We ran PET-MAD-S 1.6+D3(BJ) (machine-learned potential) on a 2D form of LaLuGeI2 (under an in-plane biaxial strain of -1.2%) and found that its energy relative to the unstrained cell is 2.238 meV/atom and its mean in-plane stress, positive in tension is -0.976 N/m.

When Hg2SSe (space group Cm, #8) (+2.4% biaxial strain in (010), no Poisson relaxation) is calculated with Stillinger-Weber (force field), the energy relative to the unstrained cell is 12.30 meV/atom and the mean in-plane stress, positive in tension is 2.962 GPa.

We ran DFT (PBE) on wurtzite SiGe (space group P63mc) and found that its elastic Debye temperature is 444.1 K.

When AuInO3 (space group C2/c, #15) (-3% biaxial strain in (010), no Poisson relaxation) is calculated with DFT (PBE), the energy relative to the unstrained cell is 18.03 meV/atom and the mean in-plane stress, positive in tension is -6.803 GPa.

When CdHg4S5 (space group R3m) is calculated with Stillinger-Weber (force field), the bulk modulus is 67 GPa.

We ran HSE06@PBE on a 2D form of Ga2SeS (remark: doubtful) and found that its ionization energy is 6.43 eV.

We ran DFT (PBEsol) on Pd2Co3 (space group R-3m, #166) and found that its formation energy is 0.10 eV/atom.

When La2ScLuO6 (space group Pm, #6) (under uniaxial strain of +1% in the [001] direction) is calculated with DFT (PBE), the lattice constant a is 6.142 Å, the lattice constant b is 3.859 Å, the lattice constant c is 6.277 Å, the density is 6.655 g/cm³, the mean distance to the nearest neighbour is 2.200 Å and the shortest distance from Sc to its first shell of neighbours is 2.010 Å.

We ran r2SCAN meta-GGA on FePtPdNi (space group Pmmm, #47) and found that its net magnetic moment is 1.24 μB/atom.

When TaWC2 (space group P4/mmm, #123) (+1.5% biaxial strain parallel to (001)) is calculated with DFT (PBEsol) (remark: doubtful), the energy relative to the unstrained cell is 13.24 meV/atom.

When KO (space group P-62m, #189) is calculated with DFT (PBEsol), the formation energy is -1.11 eV/atom. Experiment gives K2O2 (Cmce) a formation enthalpy of -494.1 kJ/mol (298.15 K).

When Sn2Ge3Si3 (space group Cm, #8) (under uniaxial strain of -1% in the [100] direction) is calculated with GFN1-xTB (tight binding), the volume is 24.9 Å³/atom.

When SnSi7 (space group Pm, #6) (-0.75% biaxial strain parallel to (100)) is calculated with PET-OMat-S (machine-learned potential), the lowest optical phonon at the zone centre (negative if imaginary) is 55.23 cm⁻¹.

We ran HSE06 hybrid DFT on Cu2InScO4 (space group P-3m1, #164) and found that its computed smallest direct gap is 2.880 eV.

We ran TPSS on ZrMn6Al3As3 (space group P-6m2, #187) and found that its net magnetic moment is 0.91 μB/atom.

We ran DFT (PBE) on Mo (space group Im-3m) and found that its density is 10.09 g/cm³, its mean distance to the nearest neighbour is 2.738 Å, its lattice constant a is 3.161 Å and its mean distance from the Mo site to its 8 nearest neighbours is 2.738 Å. Measurements on it find a density of 10.2 g/cm³ (bcc, 298 K) and a = 3.146 Å (X-ray powder camera).

When PdNi (space group C2/m, #12) is calculated with MEAM (force field), the volume is 13.1 Å³/atom.

When KZnLaH6 (space group P3m1, #156) is calculated with DFT (PBEsol), the lowest optical phonon at the zone centre (negative if imaginary) is 116.8 cm⁻¹.

When MoGeSi (space group I4mm, #107) is calculated with DFT (PBEsol) (remark: doubtful), the density of states within about 0.2 eV of the Fermi level is 0.125 states/eV per atom.

When MnNiSeTe (space group P3m1, #156) is calculated with PET-OMat-S (machine-learned potential), the shear modulus (Hill average) is 18.16 GPa, the Young's modulus (Hill average) is 50.54 GPa, the elastic constant C11 is 101.6 GPa, the elastic constant C12 is 62.36 GPa, the elastic constant C13 is 65.19 GPa and the elastic constant C33 is 113.2 GPa.

When MgZn2O3 (space group P3m1, #156) (P3m1 ordering, 17% unlike pairs) is calculated with DFT-LDA, the volume is 11.6 Å³/atom.

We ran GFN1-xTB (tight binding) on Ge9C (space group Cm) and found that its volume is 21.7 Å³/atom.

When MgZn2Te3 (space group Cm, #8) (under uniaxial strain of +1% in the [100] direction) is calculated with r2SCAN meta-GGA, the lattice constant a is 16.52 Å, the lattice constant b is 4.384 Å, the lattice constant c is 10.48 Å, the density is 4.894 g/cm³, the mean distance to the nearest neighbour is 2.676 Å and the shortest distance from Mg to its first shell of neighbours is 2.749 Å.

We ran r2SCAN meta-GGA on PbCu2 (space group I4/mmm, #139) and found that its formation energy is 0.30 eV/atom.

We ran rev-vdW-DF2 on RhSBr (space group Pmmn, #59) and found that its volume is 21.9 Å³/atom.

We ran DFT (PBE) on TaVC2 (space group R-3m) and found that its density is 10.44 g/cm³, its mean distance to the nearest neighbour is 2.150 Å, its lattice constant a is 3.078 Å, its lattice constant c is 14.88 Å and its mean distance from the V site to its 6 nearest neighbours is 2.133 Å.

We ran DFT (PBE) on SnWO5 (space group Pm, #6) (remark: doubtful) and found that its mean electron effective mass is 0.59 m_e.

We ran GFN1-xTB (tight binding) on rocksalt SiC (space group Fm-3m, #225) and found that its energy relative to the P63mc structure is 828.0 meV/atom.

We ran DFT (PBEsol) on HfTi6C2N5 (space group R3m, #160) (-1.2% biaxial strain parallel to (0001)) and found that its volume is 9.6 Å³/atom.

We ran r2SCAN meta-GGA on Sc4SiO8 (space group C2/m, #12) (under 1.5 GPa) and found that its hole mass (harmonic mean over directions) is 1.929 m_e.

We ran WC on a 2D form of BiPTa2O4S4 and found that its computed smallest direct gap is 2.411 eV.

When c-ZrO2 is calculated with DFT (PBEsol), the bulk modulus is 276 GPa. In experiments on ZrO2 (cubic, Fm-3m), the bulk modulus is 239 GPa (film, nanostructure, nanocrystalline, 5-10 nm grains, stabilizer-free, derived from indentation, nanoindentation).